Simulation summary

Fe3Co2 (space group #12), biaxially strained by +1% in the (010) plane by PET-OMat-S (machine-learned potential) -> volume 11.6 Å³/atom
CdHgZnTe3 (space group #44) by PBEsol -> volume 31.9 Å³/atom
Mg4As2Se (space group #123) by PBEsol -> volume 22.6 Å³/atom
MnSe (space group R-3m) by PET-OMat-S (machine-learned potential) -> volume 19.9 Å³/atom [expt.: MnSe (P63mc): volume = 24.70 Å³/atom (diffraction)]
titanium aluminide (TiAl) (space group #187), biaxially strained by -3% in the (0001) plane by LDA -> volume 15.1 Å³/atom
RbBaNiO3 (space group Cmce) by PBE+U -> volume 18.4 Å³/atom
lanthanum yttrium oxide (LaYO3) (space group #156) by LDA -> volume 14.3 Å³/atom
Ga2Al2B3As7 (space group #119), uniaxial [100] strain of -1.2% by PET-MAD-S 1.6 (machine-learned potential) -> volume 18.5 Å³/atom
PbCd3Se4 (space group #160) by r2SCAN -> volume 31.3 Å³/atom
W2MoO9 (space group Cmmm), -1.2% uniaxial strain along [010] by PBEsol -> volume 14.9 Å³/atom
HfZrO4 (space group Pmn21), at 2 GPa by PET-OMat-S (machine-learned potential) -> volume 12.8 Å³/atom
MnFe2 (space group #12) by PBEsol (remark: doubtful) -> volume 10.4 Å³/atom
nickel monosilicide (NiSi) (space group #59) by r2SCAN -> volume 11.3 Å³/atom [expt.: NiSi (Pnma): volume = 12.15 Å³/atom (diffraction)]
BaSrZr2O6 (space group #123) by rigid-ion Morse (force field) -> volume 14.6 Å³/atom
Li6CO (space group #187) by r2SCAN -> volume 9.5 Å³/atom
V6BC3 (space group #38) by PET-OMat-S (machine-learned potential) -> volume 9.3 Å³/atom
TiGe (space group #194) by PBE -> volume 21.7 Å³/atom
Ni4GeSi3 (space group R3), -1% biaxial strain in the (0001) plane by SevenNet-l3i5 (machine-learned potential) -> volume 11.9 Å³/atom
ordered InCl0.75Br0.25 (space group #123) by PET-MAD-S 1.6 (machine-learned potential) -> volume 28.6 Å³/atom
ScBN2 (space group #123), at 6 GPa by LDA -> volume 8.6 Å³/atom
W3Ti5Si6Ge2 (space group #25) by PET-MAD-S 1.6 (machine-learned potential) -> volume 15.0 Å³/atom
MgHgH3F (space group #38) by MACE-MPA-0 (machine-learned potential) -> volume 12.6 Å³/atom
In3GaSe4 (space group Cm), +2.4% uniaxial strain along [010] by PET-OMat-S+D3(BJ) (machine-learned potential) -> volume 28.4 Å³/atom
GaB5N5P (space group P3m1), -2.4% biaxial strain in the (0001) plane by PBE -> volume 7.5 Å³/atom